Calculated properties

formula, space group, system, measured, functional, remark, result
TaMo, P4mm, "(110) surface, 4.5 Å film", -, PET-MAD-S 1.6 (machine-learned potential), -, E_surf 2.83 J m-2
hexagonal AlPd2Sr, P63/mmc, -, -, PET-OMAD-S (machine-learned potential), -, K_0 58 GPa
tetragonal Nb4N5, I4/m, "P(N) (4-fold site), with 20% phosphorus", -, GGA-PBEsol, -, electronic density of states near the Fermi level (within about 0.4 eV) 0.447 states/eV per atom
rhombohedral LaLiNaKI6, R3, -, -, HSE, doubtful: it includes the strain energy of another functional's geometry, formation energy referenced to the R3 phases of KNa2LaI6 and KLi2LaI6 -1.961 meV atom⁻¹
tetragonal HgBeS2, I-42d, -, -, WC, -, hole effective mass (harmonic mean over directions) 0.467 mₑ
monoclinic Al9Ga15Se12P2S10, Cm, small pair separation, -, PBEsol+D3(BJ), -, calculated widest band gap in the vicinity of the Fermi level 0.762 eV; calculated HOMO-LUMO gap 0.762 eV
tolbachite (CuCl2), C2/m, "sheet, 2 layers", -, rev-vdW-DF2, -, electronic density of states near the Fermi level (within about 0.2 eV) 0.397 states/eV per atom; spin polarization around the Fermi energy -21.22 %; maximum site-projected spin moment 0.461 μB
monoclinic ordered MoSe1.8Te0.2, Cm, "2D form, 1-layer slab", "MoSe1.8Te0.2 (alloy, P63/mmc): optical gap = 1.49 eV (1 layer, photoluminescence peak)", rev-vdW-DF2, -, calculated smallest valence-to-conduction band gap at the same k-point 1.459 eV
orthorhombic SnZr2, Pnma, -, -, MACE-MPA-0 (machine-learned potential), -, formation energy -0.45 eV atom⁻¹
hexagonal Ni3C(11-20) surface, P6322, 9.0 Å thick film, -, r²SCAN, -, nearest-neighbor distance averaged over all atoms 1.840 Å; film thickness measured between the outermost atomic centers 8.065 Å; minimum interatomic distance 1.782 Å
rhombohedral GaTi2N(11-20) surface, R3m, 8.9 Å thick film, -, r²SCAN, -, E_surf 2.22 J m-2
hexagonal AgAu3Pd3(0001) surface, P63/m, 11.7 Å thick film, -, HSE, -, electronic density of states near the Fermi level (within about 0.2 eV) 0.322 states/eV per atom